Task: estimate the revTPSS result for InAl3As3P [Amm2].
Answer: volume 23.6 Å³ per atom

Q: What does rev-vdW-DF2 give for MgSn2Br6 [C2/m]?
A: The volume is 30.7 Å³ per atom.

Q: What does MACE-MPA-0 (machine-learned potential) give for CdI2-type PdTe2?
A: The volume is 25.4 Å³ per atom.
As measured, PdTe2 (P-3m1) has a volume of 23.90 Å³/atom (113 K, diffraction).

Task: estimate the rev-vdW-DF2 result for Tl4Ga4Se7Te [P3m1].
Answer: volume 28.6 Å³ per atom

Q: What does LAK give for MgAg2Cd [P4/mmm]?
A: The volume is 20.0 Å³ per atom.
Experiment gives MgAg2Cd (Fm-3m) a volume of 18.29 Å³/atom (diffraction).

Q: What does DFT-PBEsol give for H-phase Ti2AlC (ε_[1-100] = -1%, uniaxial)?
A: The volume is 13.5 Å³ per atom.

Q: What does DFT (r2SCAN) give for CaCo3SiGe3O12 [R-3]?
A: The volume is 9.3 Å³ per atom.

Q: What does DFT-PBEsol give for BaTiSe3 [P3m1]?
A: The volume is 26.1 Å³ per atom.

Task: estimate the SevenNet-l3i5 (machine-learned potential) result for CuCo4Ni3 [C2/m].
Answer: volume 10.9 Å³ per atom

Task: estimate the DFT (r2SCAN) result for Zr2IrPt3Si4 [P-4m2].
Answer: volume 16.0 Å³ per atom

Q: What does Stillinger-Weber (force field) give for ZnS [P63mc] (ε_[11-20] = +2.4%, uniaxial)?
A: The volume is 19.9 Å³ per atom.
As measured, unstrained ZnS (4-layer polytype, P63mc) has a volume of 19.81 Å³/atom (diffraction).

Task: estimate the DFT (r2SCAN) result for Ni2PtCu4Al3 [P3m1].
Answer: volume 13.8 Å³ per atom

Q: What does DFT-PBEsol give for NiCuAl4 [P3m1] (-1% biaxial strain in the (10-10) plane)?
A: The volume is 13.7 Å³ per atom.

Task: estimate the DFT-PBEsol result for WP [I41/amd].
Answer: volume 14.6 Å³ per atom
Experimentally, WP (Pnma) has a volume of 14.39 Å³/atom (diffraction).

Task: estimate the hybrid DFT (HSE06) result for Mg6TiS8 [Fm-3m].
Answer: volume 18.4 Å³ per atom

Q: What does r2SCAN+rVV10 give for Ge2SSe3 [Pm]?
A: The volume is 22.2 Å³ per atom.

Task: estimate the DFT (r2SCAN) result for Pb2NaCuS2F2 [P-4m2].
Answer: volume 18.3 Å³ per atom

Task: estimate the DFT (r2SCAN) result for MgLaPtIn3 [Pmma] ((001) plane strained biaxially by -4.5%).
Answer: volume 22.1 Å³ per atom

Q: What does DFT (r2SCAN) give for Li2Ba2SbBi [P-6m2]?
A: The volume is 32.8 Å³ per atom.

Task: estimate the DFT-PBEsol result for W6InSn [Pm-3].
Answer: volume 16.5 Å³ per atom

Task: estimate the DFT-PBEsol result for CuSbAs2 [I-42d] ((001) plane strained biaxially by -1.5%).
Answer: volume 23.6 Å³ per atom

Task: estimate the optB88-vdW result for GeBi2Te4 [I-4m2].
Answer: volume 35.3 Å³ per atom
In the lab, GeBi2Te4 (R-3m) shows a volume of 29.61 Å³/atom (diffraction).

Q: What does DFT-PBEsol give for Cu3AuAg2Zn8 [Pm] (under 10 GPa) (remark: doubtful: the cell's symmetry or starting geometry may have kept it from a lower structure)?
A: The volume is 13.1 Å³ per atom.

Q: What does OFR2 give for V2Nb2CN [P3m1]?
A: The volume is 12.2 Å³ per atom.